Measurements on NaAl11O17 (P63/mmc) find a bulk modulus of 150 GPa (beta alumina, ceramic, nominal composition). vdW-DF-cx gives NaAl11O17 in P63/mmc a bulk modulus K of 156 GPa. When ZnAl2O4 (Fd-3m) is measured, the bulk modulus is 208.5 GPa (gahnite, adiabatic, Brillouin scattering). vdW-DF-cx gives gahnite (zinc aluminate) a bulk modulus K of 200 GPa. r2SCAN+rVV10 predicts that Bi2Pb3S6 in Cmcm has a bulk modulus K of 55 GPa. B3LYP predicts that Tb3Fe5O12 garnet has a bulk modulus K of 157 GPa. As measured, ZnO (P63mc) has a bulk modulus of 144.7 GPa (optical interferometry). PBE0 gives zincite (zinc oxide) a bulk modulus K of 146 GPa. As measured, AuCu3 (Pm-3m) has a bulk modulus of 152 GPa. PBE+D3 predicts that L12 AuCu3 has a bulk modulus K of 167 GPa. In the lab, EuB6 (Pm-3m) shows a bulk modulus of 167 GPa (single crystal, 200 K, ultrasonic). BLYP predicts that europium hexaboride (EuB6) in Pm-3m has a bulk modulus K of 145 GPa. As measured, Li2IrO3 (C2/m) has a bulk modulus of 106 GPa (single crystal, synchrotron single-crystal XRD to 3.8 GPa). PBEsol, Reuss's bound at 300 K, on the crystal relaxed again in that gives alpha-Li2IrO3 in C2/m a bulk modulus K of 105 GPa. Experimentally, YS (Fm-3m) has a bulk modulus of 93 GPa. PBEsol, Reuss's bound at 300 K, on the crystal relaxed again in that predicts that rocksalt yttrium monosulfide has a bulk modulus K of 99 GPa. Experimentally, InVO4 (Cmcm) has a bulk modulus of 69 GPa (CrVO4-type). rVV10 gives indium vanadate (InVO4) in Cmcm a bulk modulus K of 78 GPa. vdW-DF-cx gives eta-Ni3Ti in P6_3/mmc a bulk modulus K of 213 GPa. Experimentally, Bi (R-3m) has a bulk modulus of 31.5 GPa (298 K, isothermal). revPBE predicts that rhombohedral Bi in R-3m has a bulk modulus K of 23 GPa. Measurements on Fe4CeP12 (Im-3) find a bulk modulus of 162 GPa (filled skutterudite, high-pressure X-ray diffraction). vdW-DF-cx gives filled skutterudite Fe4CeP12 in Im-3 a bulk modulus K of 171 GPa. When GaN (P63mc) is measured, the bulk modulus is 194 GPa (hexagonal, Voigt average of measured single-crystal stiffnesses). SCAN gives wurtzite gallium nitride in P6_3mc a bulk modulus K of 203 GPa. r2SCAN+D3 predicts that manganese bismuth telluride (Bi2MnTe4) in R-3m (remark: D3 may have made this false) has a bulk modulus K of 32 GPa. Experiment gives V4GaS8 (F-43m) a bulk modulus of 116.3 GPa (single crystal, 295 K, single-crystal synchrotron X-ray diffraction in a diamond anvil cell). revPBE predicts that V4GaS8 in F-43m has a bulk modulus K of 67 GPa. As measured, Sn5Cu6 (C2/c) has a bulk modulus of 84.4 GPa (ultrasonic pulse-echo). r2SCAN predicts that eta′-Sn5Cu6 has a bulk modulus K of 94 GPa. In experiments on ZnCO3 (R-3c), the bulk modulus is 124 GPa. r2SCAN gives calcite-type zinc carbonate a bulk modulus K of 136 GPa. In experiments on K2CaC2O6 (R-3m), the bulk modulus is 46.9 GPa (single crystal, 295 K, single-crystal and powder synchrotron XRD in a diamond anvil cell). MS2 predicts that bütschliite K2CaC2O6 has a bulk modulus K of 49 GPa. Experimentally, TiNi (Pm-3m) has a bulk modulus of 140 GPa (B2). RPBE predicts that B2 nitinol has a bulk modulus K of 149 GPa. When V2O3 (R-3c) is measured, the bulk modulus is 175 GPa (karelianite, corundum type, 300 K). PBE0 predicts that karelianite (vanadium sesquioxide) has a bulk modulus K of 228 GPa. When CaMg(CO3)2 (R-3) is measured, the bulk modulus is 94 GPa (dolomite). AFQMC, under hydrostatic pressure gives dolomite CaMg(CO3)2 in R-3 (on the r2SCAN structure) (remark: in a supercell of 10 atoms, carried to the infinite crystal by the RPA) a bulk modulus K of 96 GPa. BLYP, Reuss's bound, as under hydrostatic pressure predicts that kagome Bi5Ti3Cs has a bulk modulus K of 14 GPa. When BaTiO3 (Pm-3m) is measured, the bulk modulus is 200 GPa (cubic perovskite). MS2 predicts that cubic barium titanate has a bulk modulus K of 179 GPa. r2SCAN+rVV10 predicts that 1T-TiSe2 in P-3m1 has a bulk modulus K of 37 GPa. Experimentally, Pb5Ge3O11 (P3) has a bulk modulus of 39.51 GPa (trigonal, single crystal, 298 K, Hill average of single-crystal constants, adiabatic, ultrasonic pulse). revPBE+D3 predicts that lead germanate (Pb5Ge3O11) in P3 (remark: D3 may have made this false) has a bulk modulus K of 39 GPa. As measured, YbP (Fm-3m) has a bulk modulus of 104 GPa (295 K, synchrotron powder X-ray diffraction under pressure). vdW-DF3-opt2 predicts that NaCl-type ytterbium phosphide has a bulk modulus K of 71 GPa. Experiment gives AgGaS2 (I-42d) a bulk modulus of 60 GPa (give or take 8, by high-pressure x-ray diffraction). rev-vdW-DF2 gives chalcopyrite silver gallium sulfide a bulk modulus K of 65 GPa. As measured, ZnGa2O4 (Fd-3m) has a bulk modulus of 233 GPa (spinel). LAK gives spinel zinc gallate a bulk modulus K of 192 GPa. Experiment gives AlTi4N3 (P63/mmc) a bulk modulus of 216 GPa (MAX phase). OFR2 predicts that AlTi4N3 in P63/mmc has a bulk modulus K of 214 GPa. Experiment gives NiS (P63/mmc) a bulk modulus of 156 GPa (NiAs type, isothermal, powder XRD). HSE06+D3 gives alpha-nickel(II) sulfide (remark: D3 may have made this false) a bulk modulus K of 121 GPa. Experimentally, GdB6 (Pm-3m) has a bulk modulus of 190 GPa (single crystal, 298 K, X-ray compression). r2SCAN predicts that gadolinium hexaboride (GdB6) in Pm-3m has a bulk modulus K of 179 GPa.